Computed values

Within r2SCAN meta-GGA, MgGeO2 (Pca21) (no spin) is found to have a calculated band gap of 3.8 eV.

Fe₃Sr₂PoO₆ (#121) was studied in HSE06 hybrid DFT, where its calculated band gap equals 2.0 eV.

Within HSE06 hybrid DFT, NO₆Zr₂PF₆ (#109) is found to have a calculated band gap of 4.1 eV.

YZn11 (Pm-3m) was studied in DFT (PBEsol), where its calculated band gap equals 0.0 eV.

Within HSE06 hybrid DFT, W₄HfO₁₂ (#2) is found to have a calculated band gap of 0.5 eV.

Within HSE06 hybrid DFT, Be₂Li₃As₂Cl (#139) is found to have a calculated band gap of 1.9 eV.

Within HSE06 hybrid DFT, BP₃N₆ (#5) is found to have a calculated band gap of 3.9 eV.

Be₃Rh₄Co₅ (#123) was studied in r2SCAN meta-GGA, where its calculated band gap equals 0.0 eV.

Y₂O₃ (#146) was studied in DD-r2SCANH with spin-orbit coupling, where its calculated band gap equals 4.9 eV. Experimentally, Y2O3 (bixbyite, Ia-3) has a band gap of 5.5 eV.

La7B (R-3m) was studied in r2SCAN meta-GGA, where its calculated band gap equals 0.0 eV.

ZrCaSe₃ (#10) was studied in r2SCAN meta-GGA, where its calculated band gap equals 1.3 eV.

Within r2SCAN meta-GGA, Sc2Mn3Si (C2) is found to have a calculated band gap of 0.0 eV.